First-principles data

[MACE-MPA-0 (machine-learned potential)] Ba-Pd-Ga compound BaPdGa3 (I4mm): ΔH_f = -0.58 eV atom⁻¹
[DFT-r2SCAN] Ge6SSe3Te2 (Pmm2): ΔH_f = -0.09 eV atom⁻¹
[vdW-DF3-opt2] CdIn2SnAs4 (cadmium indium tin arsenide) (I-42m): ΔH_f = -0.17 eV atom⁻¹
[DFT-HSE06] Si3Sb4 (Fd-3m) (remark: doubtful: it includes the strain energy of another functional's geometry): ΔH_f = 0.43 eV atom⁻¹
[SevenNet-l3i5 (machine-learned potential)] VCrW (I4mm): ΔH_f = -0.05 eV atom⁻¹
[DFT-r2SCAN] ordered InP0.25As0.25Sb0.5 (R3m): ΔH_f = -0.27 eV atom⁻¹
[r²SCAN+SOC] HfTiNbGe (hafnium titanium niobium germanide) (P4mm): ΔH_f = -0.38 eV atom⁻¹
[DFT-r2SCAN] Ba4FeCoO6 (barium iron cobalt oxide) (C2/m): ΔH_f = -2.34 eV atom⁻¹
[DFT-HSE06] Ti-Zr-Mo-Ir compound TiZrMoIr (F-43m) (remark: doubtful: it includes the strain energy of another functional's geometry): ΔH_f = -0.63 eV atom⁻¹
[SevenNet-0 (machine-learned potential)] Ru-Ni-Cu compound RuNiCu (P4mm): ΔH_f = 0.21 eV atom⁻¹
[DFT-r2SCAN] LiHfPdGa (F-43m): ΔH_f = -0.64 eV atom⁻¹
[DFT-PBEsol] Y-Ir-Zn-Al compound Y3IrZn2Al3 (P-62m): ΔH_f = -0.63 eV atom⁻¹
[r²SCAN+SOC] NaAgPbSnCl6 (R3): ΔH_f = -1.25 eV atom⁻¹
[r²SCAN+SOC] Rb4MgP2 (rubidium magnesium phosphide) (R-3m): ΔH_f = -0.44 eV atom⁻¹
[PBEsol+SOC] YW2Si2C (P4/mmm): ΔH_f = -0.40 eV atom⁻¹
[MS-B86bl] Ni-Cu-Al compound Ni2CuAl (Pmmm): ΔH_f = -0.37 eV atom⁻¹; vs expt.: Ni2CuAl (alloy, Pm-3m): formation enthalpy = -155.6 kJ/mol, or -0.4032 eV/atom (high-temperature direct reaction calorimetry)
[DFT-HSE06] Y2Rh2Sb (yttrium rhodium antimonide) (Immm) (remark: doubtful: it includes the strain energy of another functional's geometry): ΔH_f = -1.13 eV atom⁻¹
[SevenNet-0 (machine-learned potential)] La3CuO6 (P2/m): ΔH_f = -2.77 eV atom⁻¹
[r²SCAN+D3(BJ)] YGaTe3 (Cmc21): ΔH_f = -1.01 eV atom⁻¹
[DFT-r2SCAN] CdAlPSe (R3m): ΔH_f = -0.69 eV atom⁻¹
[r²SCAN+D3(BJ)] diindium pentatelluride (C2/m): ΔH_f = -0.31 eV atom⁻¹; vs expt.: In2Te5 (phase not stated): formation enthalpy = -175.3 kJ/mol (298.15 K)
[DFT-PBEsol] AlIn2Se2O2 (C2/m): ΔH_f = -1.13 eV atom⁻¹
[OFR2] ordered LaAu2Zn0.5Cd1.5 (C222) (remark: doubtful: it includes the strain energy of another functional's geometry): ΔH_f = -0.57 eV atom⁻¹
[MS2] MgIn2Te4 (I4/m) (remark: doubtful: it includes the strain energy of another functional's geometry): ΔH_f = -0.43 eV atom⁻¹